Computed values

When Sc4AlInN6 [C2/m] is calculated with r²SCAN, the cell length a is 5.484 Å, the lattice parameter b is 9.410 Å, the lattice constant c is 5.476 Å, the density ρ is 5.059 g/cm^3, the mean nearest-neighbor separation is 2.169 Å and the ∠(a, c) of the conventional cell is 109.5 deg.
We ran PBE+D3(BJ) on ordered InTe0.25Se0.5S0.25 [R3m, #160] and found that its cell length a is 4.074 Å and its lattice constant c is 49.82 Å.
We ran PBEsol on YCuAsP [P4/nmm, #129] and found that its cell length a is 3.778 Å and its lattice constant c is 9.633 Å.
We ran r²SCAN on TiSn3S8 [R-3m, #166] and found that its cell length a is 7.373 Å and its lattice constant c is 17.48 Å.
We ran PBEsol on substitutional Sn on the Ga site (Sn_{Ga}) in GaP (gallium phosphide) [I-4m2, #119] (25% Sn-doped, under +2.4% (001) epitaxial strain) and found that its cell length a is 3.936 Å, its lattice constant c is 5.590 Å, its mean dopant–neighbour distance over the 4 closest atoms is 2.587 Å and its change in average atomic volume is 5.122 %.
We ran PBE on a W substitutional (W_{Ta}) in bcc tantalum (1-in-32 replacement) and found that its cell length a is 3.316 Å, its mean dopant–neighbour distance over the 8 closest atoms is 2.829 Å and its change in average atomic volume is -0.406 %.
We ran rev-vdW-DF2 on CdCl2-type nickel iodide [R-3m, #166] (remark: not the ground state) and found that its cell length a is 3.918 Å, its lattice constant c is 19.55 Å, its density ρ is 5.989 g/cm^3, its mean nearest-neighbor separation is 2.721 Å and its mean layer spacing is 6.519 Å. In experiments on it, a = 3.895, c = 19.63 Å (CdCl2 type, X-ray diffraction) and the density is 5.834 g/cm³ (hexagonal).
We ran r²SCAN on substitutional N on the O site (N_{O}) (next to 2 Ta) in K2TaSbO6 [P4/mmm, #123] (3.33% N substitution) and found that its cell length a is 3.990 Å, its lattice constant c is 7.934 Å, its mean dopant–neighbour distance over the 2 closest atoms is 2.030 Å and its change in average atomic volume is 0.537 %.
When ordered Sb2Se1.5Te1.5 [P1, #1] is calculated with PBE+D3(BJ), the cell length a is 4.148 Å, the lattice parameter b is 7.184 Å and the lattice constant c is 9.965 Å.
We ran PBE on Si3C2 [R-3m, #166] and found that its cell length a is 3.166 Å and its lattice constant c is 41.17 Å.
We ran PBE+D3(BJ) on moncheite (platinum ditelluride) and found that its cell length a is 4.050 Å and its lattice constant c is 5.101 Å. Experiment gives it a = 4.01, c = 5.201 Å (CdI2 type).
When alpha-Sr2CrO4 is calculated with PBEsol, the cell length a is 3.751 Å, the lattice constant c is 12.52 Å, the density ρ is 5.488 g/cm^3, the mean nearest-neighbor separation is 2.072 Å and the minimum atomic pair distance r_min is 1.876 Å. Measurements on it find a = 3.819, c = 12.505 Å (powder XRD).